DFT results

With HSE06+BSE, we obtain for TaVP2O10 in P4mm (2 GPa) a binding energy of the lowest zero-momentum exciton of 1.037 eV and a lowest bright exciton energy of 2.609 eV. With HSE06+BSE, we obtain for C14H24Si2 in C2/m (at 1.5 GPa) a binding energy of the lowest zero-momentum exciton of 2.159 eV and an index of refraction n at a wavelength of 589 nm accounting for electron-hole attraction of 1.810. Calculations on Cu3NbS4 in P-43m (on the lattice of Cu3VS4) with G0W0+BSE yield a binding energy of the lowest zero-momentum exciton of 0.378 eV, a lowest bright exciton energy of 2.945 eV and an index of refraction n at a wavelength of 589 nm accounting for electron-hole attraction of 2.929. With G0W0+BSE, we obtain for CH4N2Te in Pnma a binding energy of the lowest zero-momentum exciton of 1.186 eV, a lowest bright exciton energy of 3.930 eV and an index of refraction n at a wavelength of 589 nm accounting for electron-hole attraction of 1.904. With HSE06+BSE, we obtain for the zinc nitride ZnN6 in C2 ((010) biaxial strain, ε = +0.8%) a binding energy of the lowest zero-momentum exciton of 2.603 eV and a lowest bright exciton energy of 4.184 eV. With HSE06+BSE, we obtain for CH6N3O4Re in P-1 a binding energy of the lowest zero-momentum exciton of 2.195 eV, a 589 nm reflectivity of 8.257 % and a refractive index at a wavelength of 589 nm of 1.806. With HSE06+BSE, we obtain for Li3SbO4 in P-43n a binding energy of the lowest zero-momentum exciton of 0.935 eV and an index of refraction n at a wavelength of 589 nm accounting for electron-hole attraction of 1.948. Experimentally, NaCN (Fm-3m) has a refractive index of 1.45 (at 590 nm). Calculations on NaCN in R3m with HSE06+BSE yield a binding energy of the lowest zero-momentum exciton of 2.674 eV, a lowest bright exciton energy of 4.588 eV and an index of refraction n at a wavelength of 589 nm accounting for electron-hole attraction of 1.655. Calculations on SrK6F8 in R-3 with HSE06+BSE yield a binding energy of the lowest zero-momentum exciton of 1.525 eV, a lowest bright exciton energy of 6.000 eV and an index of refraction n at a wavelength of 589 nm accounting for electron-hole attraction of 1.492. In experiments on SO2 (Aea2), the refractive index is 1.48 (film, at 670 nm, 85 K, two-angle laser interferometry). Calculations on SO2 in Aea2 (+2% uniaxial strain along [010], other dimensions held) with G0W0+BSE yield a binding energy of the lowest zero-momentum exciton of 4.203 eV, a lowest bright exciton energy of 3.511 eV and an index of refraction n at a wavelength of 589 nm accounting for electron-hole attraction of 1.503. Calculations on InNF in C2/m with HSE06+BSE yield a binding energy of the lowest zero-momentum exciton of 0.642 eV. With HSE06+BSE, we obtain for monoclinic benzene (C6H6) a binding energy of the lowest zero-momentum exciton of 2.200 eV and an index of refraction n at a wavelength of 589 nm accounting for electron-hole attraction of 1.886. With HSE06+BSE, we obtain for Ca2OF2 in P-3m1 a binding energy of the lowest zero-momentum exciton of 0.967 eV, a lowest bright exciton energy of 5.663 eV and an index of refraction n at a wavelength of 589 nm accounting for electron-hole attraction of 1.757. With HSE06+BSE, we obtain for the cadmium niobium oxide Cd2Nb2O7 in C2/m (with the lattice vectors of Mg2Nb2O7) a binding energy of the lowest zero-momentum exciton of 0.819 eV, a lowest bright exciton energy of 3.906 eV and an index of refraction n at a wavelength of 589 nm accounting for electron-hole attraction of 2.090. Calculations on C6H16B2Cl4N2 in P-1 (+4.5% biaxial strain in the (001) plane, other dimensions held) with HSE06+BSE yield a binding energy of the lowest zero-momentum exciton of 1.819 eV, a lowest bright exciton energy of 5.896 eV and an index of refraction n at a wavelength of 589 nm accounting for electron-hole attraction of 1.666. Calculations on CIN in R3m (1 GPa) with HSE06+BSE yield a binding energy of the lowest zero-momentum exciton of 1.642 eV, a lowest bright exciton energy of 4.071 eV and an index of refraction n at a wavelength of 589 nm accounting for electron-hole attraction of 2.065. With HSE06+BSE, we obtain for BTe in Fmm2 (sheared by +3.38% between the [010] and [100] axes) (remark: doubtful: the k-points may have missed a band edge, or a crossing of bands) a binding energy of the lowest zero-momentum exciton of 0.288 eV. Calculations on SF6 in Im-3m (at 6 GPa) with G0W0+BSE yield a binding energy of the lowest zero-momentum exciton of 4.107 eV, a lowest bright exciton energy of 11.05 eV and an index of refraction n at a wavelength of 589 nm accounting for electron-hole attraction of 1.373. With G0W0+BSE, we obtain for C2F6Te in P21/m a binding energy of the lowest zero-momentum exciton of 2.751 eV and an index of refraction n at a wavelength of 589 nm accounting for electron-hole attraction of 1.604. Calculations on ZrSnSi2O8 in I-4 ((001) biaxial strain, ε = +1.5%) with HSE06+BSE yield a binding energy of the lowest zero-momentum exciton of 0.626 eV, a lowest bright exciton energy of 3.997 eV, an E_onset (α = 10 μm⁻¹) of 3.910 eV, a 589 nm reflectivity of 12.31 % and a refractive index at a wavelength of 589 nm of 2.081. With HSE06+BSE, we obtain for C6H5N3OS in P21 (4 GPa) a binding energy of the lowest zero-momentum exciton of 1.929 eV and a lowest bright exciton energy of 2.598 eV. Calculations on XeF4 in I4/m (at 2 GPa) with G0W0+BSE yield a binding energy of the lowest zero-momentum exciton of 2.943 eV, a lowest bright exciton energy of 5.727 eV and an index of refraction n at a wavelength of 589 nm accounting for electron-hole attraction of 1.679. With HSE06+BSE, we obtain for SOBr2 in P21/m a binding energy of the lowest zero-momentum exciton of 1.380 eV and a lowest bright exciton energy of 2.363 eV. Calculations on C3H12AlN in R3m with HSE06+BSE yield a binding energy of the lowest zero-momentum exciton of 2.029 eV, a lowest bright exciton energy of 4.787 eV and an index of refraction n at a wavelength of 589 nm accounting for electron-hole attraction of 1.665. With HSE06+BSE, we obtain for He in P63/mmc a binding energy of the lowest zero-momentum exciton of 5.410 eV, a lowest bright exciton energy of 15.11 eV and an index of refraction n at a wavelength of 589 nm accounting for electron-hole attraction of 1.139. In experiments on SeO2 (P42/mbc), the refractive index is 1.76 (at 589 nm). Calculations on SeO2 in P21 with G0W0+BSE yield a binding energy of the lowest zero-momentum exciton of 1.072 eV, a lowest bright exciton energy of 4.481 eV and an index of refraction n at a wavelength of 589 nm accounting for electron-hole attraction of 2.035. With HSE06+BSE, we obtain for the thallium zinc fluoride Tl2ZnF4 in I4/mmm a binding energy of the lowest zero-momentum exciton of 0.575 eV, an E_onset (α = 10 μm⁻¹) of 4.262 eV, a 589 nm reflectivity of 11.88 % and a refractive index at a wavelength of 589 nm of 2.052. Calculations on the lithium tantalum oxide Li7TaO6 in R3 with HSE06+BSE yield a binding energy of the lowest zero-momentum exciton of 1.909 eV, a lowest bright exciton energy of 4.765 eV, an E_onset (α = 10 μm⁻¹) of 4.753 eV, a 589 nm reflectivity of 10.39 % and a refractive index at a wavelength of 589 nm of 1.951. With HSE06+BSE, we obtain for gurimite (Ba3V2O8) a binding energy of the lowest zero-momentum exciton of 1.958 eV and an index of refraction n at a wavelength of 589 nm accounting for electron-hole attraction of 1.995. Calculations on Ca2HfTiO6 in I4/m with G0W0+BSE yield a binding energy of the lowest zero-momentum exciton of 0.760 eV, a lowest bright exciton energy of 4.371 eV and an index of refraction n at a wavelength of 589 nm accounting for electron-hole attraction of 2.176. With G0W0+BSE, we obtain for the aluminum lead zirconium oxide Al2PbZrO6 in R3 a binding energy of the lowest zero-momentum exciton of 0.672 eV, a lowest bright exciton energy of 4.810 eV, an E_onset (α = 10 μm⁻¹) of 4.724 eV, a 589 nm reflectivity of 14.19 % and a refractive index at a wavelength of 589 nm of 2.209. Calculations on Y2O2Te in I4/mmm ((110) biaxial strain, ε = +1%) with HSE06+BSE yield a binding energy of the lowest zero-momentum exciton of 0.325 eV and a lowest bright exciton energy of 2.599 eV.